{"compound": "Ti2RuIr", "space_group": "#123", "method": "r2SCAN", "magnetic moment [μ_B/atom]": 0.0}
{"compound": "Lu2Zn4HfO4S5", "space_group": "#21", "method": "r2SCAN", "mean atomic volume [Å^3/atom]": 18}
{"compound": "BaWSe4", "space_group": "#62", "method": "HSE06", "magnetic moment [μ_B/atom]": 0.0}
{"compound": "pyrochlore lutetium stannate", "method": "r2SCAN", "high-frequency dielectric constant ε_∞ (r2SCAN)": 4.04}
{"compound": "B-niobium pentoxide", "space_group": "#15", "method": "r2SCAN", "shear modulus [GPa]": 63, "Young's modulus [GPa]": 162, "measured": "Nb2O5 (P2/m): shear modulus 58.5 GPa (polycrystal, 295 K, sonic resonance); Nb2O5 (phase not stated): Young's modulus 150 GPa (ceramic, 293 K, hot pressed, approximate)"}
{"compound": "lanthanum lutetium oxide (LaLuO3)", "space_group": "#148", "method": "HSE06", "formation energy [eV/atom]": -3.6}
{"compound": "scandium tantalate (ScTaO4)", "space_group": "#14", "method": "r2SCAN", "D_calc [g/cm^3]": 6.75, "energy relative to the most stable decomposition products [meV per atom]": 27, "energy of cohesion [eV/atom]": 7.35}
{"compound": "Li2Ga2TiGeO8", "space_group": "#19", "method": "r2SCAN", "magnetic moment [μ_B/atom]": 0.0}
{"compound": "BaLuGaO4", "space_group": "#62", "method": "an estimate of Ce³⁺'s light (r2SCAN+U ΔSCF and a learned potential's force constants, scaled to measurement)", "est. Ce(III) 5d-to-4f transition energy in emission [eV]": 2.14}
{"compound": "Nd11As12Se11", "space_group": "Pm", "method": "r2SCAN+rVV10", "energy relative to the most stable decomposition products [meV per atom]": 37, "density of states at the Fermi level [per eV per atom]": 0.06}
{"compound": "Sn2(AsO4)(PO4)(OH)2·2H2O", "space_group": "#1", "method": "r2SCAN", "high-frequency dielectric constant ε_∞ (r2SCAN)": 2.67}
{"compound": "GdAl22Si6BO48", "space_group": "Pm", "method": "r2SCAN", "remark": "the magnetic order is undecided", "magnetic moment [μ_B/atom]": 0.1}